PET-OMat-S (machine-learned potential) predicts that alpha-Si3N4 (P31c) (+0.5% biaxial strain in the (0001) plane) has a volume of 10.7 Å³/atom. As measured, unstrained Si3N4 (P31c) has a volume of 10.49 Å³/atom (diffraction).
PET-OMat-S (machine-learned potential) predicts that Ag₂CuSn (Pmm2) (uniaxial [001] strain of -1%) has a volume of 17.9 Å³/atom.
DFT (PBEsol) gives Al₅InGa₂Sb₂As₆ (Pm) (uniaxial [010] strain of -2%) a volume of 24.7 Å³/atom.
DFT (PBEsol) gives HfZr2V2N5 (R-3m) (+3% biaxial strain in the (11-20) plane) a volume of 10.8 Å³/atom.
DFT (r2SCAN) gives HfN (P63/mmc) a volume of 11.5 Å³/atom. Experimentally, HfN (Fm-3m) has a volume of 11.53 Å³/atom (diffraction).
DFT (PBEsol) predicts that NaAgCl2 (R-3m) has a volume of 21.0 Å³/atom.
LDA+U predicts that TiSiO4 (F-43m) (+1.5% biaxial strain in the (001) plane) has a volume of 20.7 Å³/atom.
SevenNet-0 (machine-learned potential) gives Hf2ZrTiO8 (Pmm2) a volume of 11.1 Å³/atom.
DFT (PBEsol) predicts that TiPtSiGe (Pmc2₁) ((001)-plane biaxial strain: +1.5%) (remark: doubtful: it relaxed to a cell whose proportions differ from the given one's by over 8%) has a volume of 15.7 Å³/atom.
DFT (r2SCAN) predicts that β-quartz GeO₂ has a volume of 16.3 Å³/atom. When GeO2 (P42/mnm) is measured, the volume is 9.23 Å³/atom (diffraction).
DFT (PBEsol) gives wurtzite Si₀.₅Ge₀.₅ (P6₃mc) a volume of 21.4 Å³/atom.
DFT (LDA) gives Al₅GaN₆ (P31m) (uniaxial [0001] strain of -1.5%) a volume of 10.2 Å³/atom.
DFT (r2SCAN) gives ferroelectric orthorhombic ZrO₂ ((001)-plane biaxial strain: +0.5%) a volume of 11.5 Å³/atom. In the lab, unstrained ZrO2 (Pca21) shows a volume of 11.28 Å³/atom (diffraction).
DFT (LDA) gives NbOI2 (C2) (-1% uniaxial strain along [001]) (remark: doubtful) a volume of 25.7 Å³/atom.
DFT (PBEsol) predicts that Ru8GeSi7 (Cm) has a volume of 13.4 Å³/atom.
DFT (PBEsol) gives InGaPSb (Pmm2) a volume of 26.8 Å³/atom.
DFT (PBEsol) gives TaVS₅ (I4mm) a volume of 31.0 Å³/atom.
PET-OMat-S (machine-learned potential) predicts that Pb3HgSe4 (R-3m) has a volume of 28.6 Å³/atom.
PET-OMAD-S (machine-learned potential) predicts that NiAs-type SnCu (P63/mmc) (+0.75% uniaxial strain along [0001]) has a volume of 18.3 Å³/atom. Experimentally, unstrained SnCu (P63/mmc) has a volume of 19.33 Å³/atom (diffraction).
DFT (PBEsol) gives EuGaO₃ (C2/m) a volume of 13.7 Å³/atom.
DFT (r2SCAN) gives PbBiFeTiO₆ (Imm2) ((001)-plane biaxial strain: +1%) a volume of 13.3 Å³/atom.
PET-OMAD-S (machine-learned potential) gives Mo₂RuCuAl₈ (Pmm2) ((001)-plane biaxial strain: +2%) a volume of 18.1 Å³/atom.
SevenNet-0 (machine-learned potential) gives Ti₄CN (P2/c) a volume of 13.0 Å³/atom.
DFT (PBEsol) predicts that ε-Cu3Sn (Pmmn) (+1.2% biaxial strain in the (001) plane) has a volume of 14.0 Å³/atom. In the lab, unstrained Cu3Sn (Pmmn) shows a volume of 14.05 Å³/atom (diffraction).